Calculated properties

formula & space group & case & method & remark & result & expt. \\
\hline
Cd4HgS4Te & No. 8 & -1.6% biaxial strain in the (001) plane & DFT-PBEsol & - & volume per atom 26.2 Å³ per atom & - \\
Ag2N2C2SO & No. 6 & - & HSE06+D3(BJ) & doubtful: it includes the strain energy of another functional's geometry & formation enthalpy 0.05 eV/atom & - \\
hexagonal boron nitride & - & +1.5% uniaxial strain along [1-100] & rev-vdW-DF2 & - & calculated direct band gap 3.460 eV & BN (hexagonal (layered), P63/mmc): smallest direct gap = 6.42 eV (film, 300 K, photocurrent excitation spectroscopy) \\
Ga4Al4TeSe7 & No. 156 & +1.5% biaxial strain in the (0001) plane & DD-r2SCANH & - & calculated direct band gap 2.081 eV & - \\
MnRh2Ga & No. 139 & on the lattice of VRh2Ga & TASK & - & magnetic moment per atom 1.07 μ_B/atom & - \\
Zn2N & No. 136 & - & DFT-r2SCAN & - & calculated density 6.348 g/cm^3; average distance from each atom to its closest neighbor 2.047 Å; length of lattice vector a 4.906 Å; unit-cell parameter c 3.147 Å; average Zn-site bond length (3 nearest neighbors) 2.096 Å & - \\
β-gallium(II) sulfide & - & -0.75% uniaxial strain along [11-20] & CHGNet 0.3.0+D3(BJ) (machine-learned potential) & - & energy difference ΔE with respect to the unstrained lattice 0.256 meV/atom; uniaxial stress (+ tensile, − compressive) -0.469 GPa & - \\
rutile GeO2 & P42/mnm & - & DFT-PBEsol & without LO-TO splitting & highest Γ-point phonon frequency 817 cm⁻¹ & highest zone-centre phonon = 873 cm⁻¹ (rutile-type, 300 K, micro-Raman spectroscopy) \\